| crystal | space group | theory | result | experimental value |
|---|---|---|---|---|
| PdTeS | P3m1 | r²SCAN+rVV10 | ΔHf -0.29 eV per atom | - |
| La4BiNSe2 | Cmcm | r²SCAN+rVV10 | average atomic basin volume of lanthanum from Bader analysis 24.4 Å^3; average atomic basin volume of bismuth from Bader analysis 50.2 Å^3; average atomic basin volume of nitrogen from Bader analysis 16.7 Å^3; average atomic basin volume of selenium from Bader analysis 33.9 Å^3 | - |
| iridium bismuth antimonide IrBiSb | P2₁/c | r2SCAN meta-GGA | real dielectric function ε1(633 nm) 13; imaginary part of the dielectric function at 633 nm 21 | - |
| Y7AlS5 | Cmcm | r2SCAN meta-GGA | ΔHf -1.84 eV per atom | - |
| alpha-Na₂PtO₃ | C2/c | r2SCAN meta-GGA | C11 223 GPa; C12 78.5 GPa; C13 64.0 GPa; C22 223 GPa; C23 64.0 GPa; C33 154 GPa | - |
| Mg3Rh2Zn | Cmmm | r2SCAN meta-GGA | electric field gradient (EFG) Vzz at rhodium nuclei -2.08 ×10²¹ V/m²; ηQ(Rh) 0.37; electric field gradient (EFG) Vzz at zinc nuclei 5.48 ×10²¹ V/m²; ηQ(Zn) 0.16; size of the Zn NMR quadrupolar coupling CQ 16.2 MHz; max. NQR freq. (Zn) 4.83 MHz | - |
| gallium aluminum oxide GaAl₃O₆ | R3̄ | r2SCAN meta-GGA | C15 0.0 GPa | - |
| strontium calcium ruthenium oxide Sr₃Ca₃Ru₄O₁₄ | P1 | r2SCAN meta-GGA | N(EF) 0.19 per eV per atom | - |
| Ba₂Ag₂ZnO₂Se₂ | I4/mmm | r2SCAN meta-GGA | average atomic basin volume of silver from Bader analysis 19.5 Å^3; average atomic basin volume of barium from Bader analysis 23.6 Å^3; average atomic basin volume of zinc from Bader analysis 11.5 Å^3; average atomic basin volume of oxygen from Bader analysis 13.9 Å^3; average atomic basin volume of selenium from Bader analysis 27.8 Å^3 | - |
| gallium aluminum nitride GaAlN₂ | Pmc2₁ | r²SCAN shifted to the HSE06 gap | long-wavelength refractive index 2.10; ε_inf 4.43; n(589 nm) 2.15; birefringence Δn at long wavelengths 0.031; birefringence Δn at 589 nm 0.034; Abbe coefficient 35 | Al0.5Ga0.5N (alloy, P63mc): electronic permittivity = 4.4 (film, in the basal plane, infrared ellipsometry) |
| CsAuPSeS₂ | C2/m | r²SCAN+rVV10 shifted to the HSE06 gap | long-wavelength refractive index 2.30; ε_inf 5.27; n(589 nm) 2.43; birefringence Δn at long wavelengths 0.122; birefringence Δn at 589 nm 0.132; direct absorption onset at α = 1 μm⁻¹ 2.84 eV | - |
| C₁₁H₈CdClN₃S | P1̄ | r²SCAN+rVV10 | C45 3.9 GPa; C46 0.5 GPa; C56 -0.2 GPa | - |
| intermetallic SrMg₄In₈ | I4/mmm | r2SCAN meta-GGA | orbital-resolved DOS at EF for Sr 4d (eV⁻¹ per Sr atom) 0.37; orbital-resolved DOS at EF for In 5s (eV⁻¹ per In atom) 0.13; orbital-resolved DOS at EF for In 5p (eV⁻¹ per In atom) 0.35 | - |
| strontium rhodium silver carbide Sr₂RhAgC | P4/mmm | r2SCAN meta-GGA | cell volume per atom 23.4 Å3/atom | - |
| tetragonal AgI | P4/nmm | r²SCAN+rVV10 | in-plane (ab) electron effective mass 0.24 m₀; electron mass parallel to the c-axis 0.26 m₀ | AgI (phase not stated): electron mass = 0.53 m_e (weighted average over directions) |
| zirconium nickel germanide ZrNi₂Ge₃ | I4/mmm | r2SCAN meta-GGA | unscreened intraband plasma energy 3.72 eV; minimum Drude plasma frequency over polarization directions 2.33 eV; lowest plasmon frequency 17.77 eV; fraction of incident sunlight absorbed by an opaque specimen 44 %; daylight transmittance of a 10 nm film 20 %; bandwidth of hyperbolic dispersion 0.00 eV | - |